When Ta3TiRh4Cu16 (P-43m) (P = 6 GPa) is calculated with PBEsol, the theoretical band gap is 0.0 eV.
We ran HSE06 on SrIr2P2 (I4/mmm) (+3% uniaxial strain along [110]) and found that its theoretical band gap is 0.0 eV.
When AuSnBi (I4mm) is calculated with N12-SX, the theoretical band gap is 0.0 eV.
We ran B3LYP on Sn3O4 (P2_1/c) and found that its theoretical band gap is 3.1 eV. In the lab, Sn3O4 (P21/c) shows a band gap of 2.46 eV (powder, nanostructure, UV-vis diffuse reflectance).